With r²SCAN, we obtain for tetragonal TlCuCdS2 [I-4m2] a V/N of 22.4 Å³/atom.
Calculations on tetragonal RbLiPt [P4/nmm] with r²SCAN yield a V/N of 25.2 Å³/atom.
Calculations on Cs5Au2Bi [C2/m] (no spin) with PBE yield a V/N of 57.5 Å³/atom.
With r2SCAN+rVV10, we obtain for Na2PdBr6 [I4/m] a V/N of 28.1 Å³/atom.
With r²SCAN, we obtain for orthorhombic NaGaH4 [Cmcm] a V/N of 13.0 Å³/atom. In experiments on it, the volume is 13.32 Å³/atom (diffraction).
With r²SCAN, we obtain for monoclinic K2MgSnO4 [P2/m] a V/N of 13.4 Å³/atom.
Calculations on W6CoP2 [P-4m2] with r²SCAN yield a V/N of 14.6 Å³/atom.
Calculations on cubic CaCo2 [Fd-3m] with PBE yield a V/N of 15.7 Å³/atom.